Calculated properties

| Formula | Space group | Case | Method | Remark | Result | experiment |
|---|---|---|---|---|---|---|
| SmAgTe₂ | R3̄m, No. 166 | - | rMS-RPBEl | - | density of states N(E) averaged over approximately EF ± 0.2 eV 1.319 states/eV per atom; Fermi-surface average of vF 1.665 10⁵ m/s; spin polarization P close to the Fermi level 76.77 %; maximum atom-resolved spin moment 5.324 Bohr magnetons | - |
| GaBN₂ | P3m1, No. 156 | ε_biax = +2% in the (0001) plane | SCAN | - | average volume per atom 9.1 A^3/atom | - |
| wurtz-kesterite Ag₂ZnSiS₄ | - | ε_[001] = +0.5%, uniaxial | GGA-PBEsol | - | hole effective mass (harmonic mean over directions) 0.788 mₑ; elastic strain energy 0.082 meV atom⁻¹; tension-positive uniaxial stress 0.287 GPa | - |
| ordered Sr₀.₅Ca₀.₅O₂ | C2, No. 5 | - | HSE06 | - | average volume per atom 14.0 A^3/atom | - |
| FeSeSN3Cl2 | P-1 | - | r²SCANh | - | maximum atom-resolved spin moment 3.043 Bohr magnetons | - |
| LiMnSbO | Pmma, No. 51 | keeping the LiMnAsO lattice | r²SCAN | - | magnetic moment 0.00 μB per atom | - |
| MnNb₂Se₆ | C2/m, No. 12 | - | rVV10 | not the ground state | average volume per atom 22.8 A^3/atom | - |
| PdAuIn | I4mm, No. 107 | ε_[001] = -2.25%, uniaxial | r²SCAN | - | theoretical energy gap 0.00 eV | - |
| Sr₂NCl | R3̄m, No. 166 | keeping the Ca₂NCl lattice | GGA-PBEsol | - | hole effective mass (harmonic mean over directions) 1.712 mₑ | - |
| Pt₂Al₃ | P3̄m1, No. 164 | - | EAM (force field) | - | average volume per atom 16.4 A^3/atom | - |
| PbBeZn₂S₄ | P3m1, No. 156 | - | HSE06 | - | mass per unit volume 4.644 g/cm^3; ⟨dNN⟩ 2.312 Å; unit-cell parameter a 3.774 Å; length of lattice vector c 13.77 Å; average distance from the S site to its first coordination shell 2.299 Å | - |
| RaBi₂O₆ | P3̄1m, No. 162 | - | HSE06 | - | theoretical Eg (direct) 2.766 eV; hole effective mass (harmonic mean over directions) 1.668 mₑ | - |
| MnB₄ | Pnnm, No. 58 | - | PBEsol+DMFT | - | maximum long-time d-shell magnetic moment in the paramagnetic phase 0.432 Bohr magnetons; maximum instantaneous local moment of a d shell 1.787 Bohr magnetons; quasiparticle mass enhancement 1/Z 1.830 | - |
| HfSi₄C₄Sn | Cm, No. 8 | under biaxial strain of +3% in the (001) plane, other dimensions fixed | r²SCAN | - | ⟨dNN⟩ 1.966 Å; shortest Si–neighbor distance in the first coordination shell 1.874 Å; first-shell Si bond distance (max.) 1.970 Å | - |
| Ta₂NbMo₅ | I4/mmm, No. 139 | - | HSE06 | - | average volume per atom 16.2 A^3/atom | - |
| TiNiCo₆ | I4/mmm, No. 139 | - | WC | - | density of states N(E) averaged over approximately EF ± 0.4 eV 1.112 states/eV per atom; spin polarization P close to the Fermi level -52.30 %; maximum atom-resolved spin moment 1.415 Bohr magnetons | - |
| SnZrBr₆ | C2/m, No. 12 | - | r²SCAN+D3(BJ) | doubtful | average electron effective mass 1.18 mₑ | - |
| MnAgCuAl | F4̄3m, No. 216 | ε_biax = -1% in the (001) plane | mBEEF | - | magnetic moment 0.99 μB per atom | - |
| Nb₂V₃Fe | R3̄m, No. 166 | - | SevenNet-0 (machine-learned potential) | - | polycrystalline shear modulus in the Voigt-Reuss-Hill approximation 42.34 GPa; isotropic Young's modulus in the Voigt–Reuss–Hill (VRH) scheme 118.2 GPa; C11 252.1 GPa; C12 162.9 GPa; C13 158.5 GPa; C33 237.8 GPa | - |
| Ta₃W₄ | I4/mmm, No. 139 | - | r²SCAN | - | mass per unit volume 18.20 g/cm^3; ⟨dNN⟩ 2.767 Å; unit-cell parameter a 3.216 Å; length of lattice vector c 22.55 Å; average distance from the W site to its first coordination shell 2.899 Å | - |
| Ca₂Ir₄InGe₃ | P4̄m2, No. 115 | ε_[001] = -1.2%, uniaxial | HISS | - | theoretical energy gap 0.00 eV | - |
| Bi₂SbGaS₆ | R3m, No. 160 | under 3 GPa | r²SCAN+D3(BJ) | - | theoretical energy gap 0.47 eV | - |
| Ti₃NbC₃ | Cmcm, No. 63 | - | BLYP | - | theoretical energy gap 0.00 eV | - |
| Mg4PdRh | Cmmm | - | r²SCAN | - | density of states N(E) averaged over approximately EF ± 0.2 eV 0.368 states/eV per atom | - |
| MgHg2ZnTe4 | R3m | R3m order with 30% unlike pairs | GGA-PBEsol | - | enthalpy of formation -0.36 eV/atom | - |
| TaAg₆Sb | P4/mmm, No. 123 | - | TM | - | enthalpy of formation 0.27 eV/atom | - |
| C₂₆H₁₆ | P1̄, No. 2 | - | r²SCAN+D3(BJ) | - | unit-cell parameter a 6.305 Å; length of lattice vector c 16.18 Å; mass per unit volume 1.459 g/cm^3; ⟨dNN⟩ 1.157 Å; shortest C–neighbor distance in the first coordination shell 1.083 Å; first-shell C bond distance (max.) 1.456 Å | a = 6.292, b = 7.673, c = 16.424 Å (single crystal, 123 K, single-crystal X-ray diffraction, on the paper's own axes) |
| ZnIn₂S₂TeSe | P1, No. 1 | - | GGA-PBEsol | - | enthalpy of formation -0.54 eV/atom | - |
| Co₈Al | I4/mmm, No. 139 | ferromagnetic | mBEEF | - | magnetic moment 1.44 μB per atom | - |
| VIn₃O₆ | R3, No. 146 | (101̄1)-layered antiferromagnetic order | r²SCAN | doubtful: it includes the strain energy of another functional's geometry | energy relative to the ferromagnetically initialized configuration 0.23 meV per V atom | - |
| InAl2C | P63/mmc | at 6 GPa | r²SCAN | - | density of states N(E) averaged over approximately EF ± 0.2 eV 0.117 states/eV per atom | - |
| TaCo₂ | Fd3̄m, No. 227 | under 3 GPa | GGA-PBEsol | - | magnetic moment 0.18 μB per atom | - |